Task: estimate the EAM (force field) result for orthorhombic Pt<sub>5</sub>Cu (space group Cmmm, No. 65) (remark: without LO-TO splitting).
Answer: top zone-centre optical mode 194 cm⁻¹

Task: estimate the PET-OMat-S (machine-learned potential) result for Mo2NiRh (space group Pmm2) (remark: without LO-TO splitting).
Answer: top zone-centre optical mode 231 cm⁻¹

Task: estimate the PET-OMat-S (machine-learned potential) result for orthorhombic Hf<sub>2</sub>RuN (space group Immm, No. 71) (remark: without LO-TO splitting).
Answer: top zone-centre optical mode 577 cm⁻¹

Q: What does SevenNet-l3i5 (machine-learned potential) give for K2SrCdBiSb (space group I212121) (on the lattice of K2CaCdBiSb) (remark: without LO-TO splitting)?
A: The top zone-centre optical mode is 144 cm⁻¹.

Q: What does SevenNet-0 (machine-learned potential) give for tetragonal Ti<sub>2</sub>NiAu (space group P4mm, No. 99) (remark: without LO-TO splitting)?
A: The top zone-centre optical mode is 259 cm⁻¹.

Q: What does r²SCAN give for tetragonal BeTe (space group P4<sub>2</sub>/mnm, No. 136) (remark: without LO-TO splitting)?
A: The top zone-centre optical mode is 505 cm⁻¹.
As measured, BeTe (F-43m) has a highest zone-centre phonon of 461 cm⁻¹ (film, Raman scattering).

Task: estimate the r²SCAN result for β-NaFeO2-type MgSiN<sub>2</sub> (remark: without LO-TO splitting).
Answer: top zone-centre optical mode 968 cm⁻¹
As measured, it has a highest zone-centre phonon of 1026 cm⁻¹ (wurtzite-derived orthorhombic, powder, Raman).

Q: What does PBEsol give for delafossite CuFeO2 (space group R-3m) (remark: doubtful: it relaxed to a cell whose proportions differ from the given one's by over 8%; without LO-TO splitting)?
A: The top zone-centre optical mode is 680 cm⁻¹.
In the lab, CuFeO2 (R-3m) shows a highest zone-centre phonon of 692 cm⁻¹ (delafossite 3R rhombohedral, single crystal, 300 K, polarized micro-Raman).

Task: estimate the rVV10 result for TeBr3 (space group Cm) (at 2 GPa) (remark: without LO-TO splitting).
Answer: top zone-centre optical mode 213 cm⁻¹

Q: What does r²SCAN give for rhombohedral AgCNS (space group R3m, No. 160) (+1.5% uniaxial strain along [1-100]) (remark: without LO-TO splitting)?
A: The top zone-centre optical mode is 2204 cm⁻¹.
In the lab, unstrained AgCNS (C2/c) shows a highest zone-centre phonon of 2150 cm⁻¹ (powder, Raman).

Task: estimate the r²SCAN result for Mn2PtGe (space group P4/mmm) (remark: without LO-TO splitting).
Answer: top zone-centre optical mode 247 cm⁻¹

Q: What does PET-OMAD-S (machine-learned potential) give for La3Au3Bi2SbH3 (space group R3) (remark: without LO-TO splitting)?
A: The top zone-centre optical mode is 1399 cm⁻¹.

Q: What does PBEsol give for rhombohedral AuAgCl<sub>6</sub> (space group R-3, No. 148) (-1.5% biaxial strain in the (0001) plane) (remark: without LO-TO splitting)?
A: The top zone-centre optical mode is 308 cm⁻¹.

Q: What does r2SCAN+D3(BJ) give for trigonal Hf<sub>3</sub>Se<sub>4</sub>Te<sub>2</sub> (space group P3m1, No. 156) (remark: without LO-TO splitting)?
A: The top zone-centre optical mode is 221 cm⁻¹.

Task: estimate the r²SCAN result for tetragonal SrGaAlTe<sub>4</sub> (space group P4/nbm, No. 125) (remark: without LO-TO splitting).
Answer: top zone-centre optical mode 328 cm⁻¹

Q: What does r²SCAN give for trigonal Cd<sub>2</sub>SeTe (space group P3m1, No. 156) (remark: without LO-TO splitting)?
A: The top zone-centre optical mode is 173 cm⁻¹.